MACE-MPA-0 (machine-learned potential) run on ZrPt7 [Fm-3m], -3% uniaxial strain along [111] finished: strain energy Es = 11.15 meV/atom, applied uniaxial stress (σ > 0 for tension) = -7.341 GPa
SevenNet-l3i5 (machine-learned potential) run on SnSeS [P4/mbm] finished: formation energy per atom = -0.20 eV per atom
DFT-HSE06 run on PbSnO3 [I4/mcm] finished: computed E_gap = 3.01 eV; vs measured: PbSnO3 (Fd-3m): band gap 2.8 eV (powder, UV-vis diffuse reflectance)
DFT (LDA) run on Bi2Se [P-3m1] finished: computed E_gap = 0.00 eV
r2SCAN+rVV10 run on ZrS3 [P2_1/m], uniaxial [001] strain of -2.25% finished: computed E_gap = 1.44 eV; vs measured: unstrained ZrS3 (ZrSe3 type, P21/m): optical gap 2.2 eV (optical absorption)
MACE-MPA-0 (machine-learned potential) run on In8P4As3Sb [P3m1] finished: G_VRH = 22.76 GPa, Young's modulus (Voigt–Reuss–Hill average) = 60.12 GPa, c11 = 86.53 GPa, c12 = 46.42 GPa, c13 = 33.15 GPa, c33 = 104.8 GPa
DFT-r2SCAN run on hexagonal CdTe, biaxial ε∥ = +0.8%, (10-10) plane finished: electron effective mass m* = 0.09 m_0; vs measured: unstrained CdTe (F-43m): electron mass 0.11 m_e (density-of-states)
r2SCAN+SOC run on HT-TiPtGe [Pnma] finished: N(E) within ~0.4 eV of EF = 0.411 states/eV per atom